Crystal; Space group; System; measured; Theory; Remark; Result
ZrS3; P21/m; Ni substituting for Zr, 1 in 8; -; DFT-HSE06; -; calculated gap between filled and empty levels 0.929 eV
orthorhombic LaTiO₃; Pnma; -; a = 5.634, b = 5.616, c = 7.915 Å (orthorhombic perovskite, GdFeO3-type, 293 K, Pbnm setting, high-resolution neutron powder diffraction, on the paper's own axes); DFT-r2SCAN; -; "lattice constant a 5.603 Å; lattice constant b 7.893 Å; lattice constant c 5.555 Å"
ordered Mg₀.₁Cd₀.₁Zn₀.₈Te; P1; neutral V_Zn defect (site 2 of 8), supercell size: 40 atoms, reference: pure elements; -; r²SCAN+D4; doubtful: it includes the strain energy of another functional's geometry; defect formation energy 2.7 eV
Li₂BaAs₂; I4/mmm; -; -; HSEsol; -; "calculated widest gap near the Fermi level 0.506 eV; calculated gap between filled and empty levels 0.506 eV"
ZrVB₄; P6/mmm; -; -; optB86b-vdW; -; density of states within about 0.4 eV of the Fermi level 0.348 states/eV per atom
Cu₃AgV₄O₁₂; Im3̄; -; a = 7.279 Å (300 K, diffraction); DFT-r2SCAN; -; "density 6.055 g/cm³; mean distance to the nearest neighbour 1.952 Å; lattice constant a 7.248 Å; mean distance from Cu to its 4 nearest neighbours 1.962 Å; mean distance from Ag to its 4 nearest neighbours 2.596 Å"
SrH₄N₂; I4₁/amd; (001) slab, 10.9 Å thick film; -; DFT-r2SCAN; -; calculated smallest direct gap 2.567 eV
PbSb2O6-type CaSb2O6; P-31m; -; -; AM05; -; mean electron mass 0.41 m_e